DFT results

Q: What does DFT (PBEsol) give for Nb₃HfSi₂C₆ (space group P3m1)?
A: The volume is 13.0 A^3/atom.

Task: estimate the r²SCAN+D3(BJ)-ATM result for CuAuY₂ (space group P4/mmm).
Answer: volume 21.8 A^3/atom

Task: estimate the DFT-LDA result for Nb₂BSb (space group P6₃/mmc).
Answer: volume 15.8 A^3/atom

Task: estimate the DFT (PBEsol) result for AgCuIn2 (space group I4/mmm).
Answer: volume 18.3 A^3/atom

Q: What does DFT (PBEsol) give for MgHg2ZnTe4 (space group Pmm2)?
A: The volume is 32.4 A^3/atom.

Task: estimate the r2SCAN meta-GGA result for Cd₂Mg₂S₃Se (space group Cm).
Answer: volume 24.9 A^3/atom

Task: estimate the optPBE-vdW result for Ge₂BiSbSe₆ (space group R3).
Answer: volume 28.9 A^3/atom

As measured, InN (P63mc) has a volume of 15.39 Å³/atom (diffraction).
Task: estimate the PET-MAD-S 1.6 (machine-learned potential) result for InN (indium(III) nitride) (space group F4̄3m).
Answer: volume 15.6 A^3/atom

Q: What does DFT (PBEsol) give for ZnHgMgSSe₂ (space group Cc)?
A: The volume is 24.4 A^3/atom.

Task: estimate the r2SCAN meta-GGA result for Y₄OS₃ (space group Cmmm).
Answer: volume 19.4 A^3/atom

Q: What does DFT (PBEsol) give for Ru₃Ti (space group P6₃/mmc)?
A: The volume is 13.8 A^3/atom.

Task: estimate the PET-OMAD-S (machine-learned potential) result for BiAl₂PTe₄ (space group P2/m).
Answer: volume 25.9 A^3/atom

Task: estimate the MS0 result for IrPtCuGa (space group F-43m).
Answer: volume 13.2 A^3/atom

Q: What does PET-OMAD-S (machine-learned potential) give for Pb₃HgSe₃Te (space group R3m) (at 8 GPa)?
A: The volume is 23.4 A^3/atom.

Q: What does HSE12+SOC give for In₄NSb₃ (space group P3m1)?
A: The volume is 29.6 A^3/atom.

Measurements on InPt3 (Pm-3m) find a volume of 15.86 Å³/atom (diffraction).
Task: estimate the DFT (PBEsol) result for InPt₃ (space group R3̄m).
Answer: volume 15.9 A^3/atom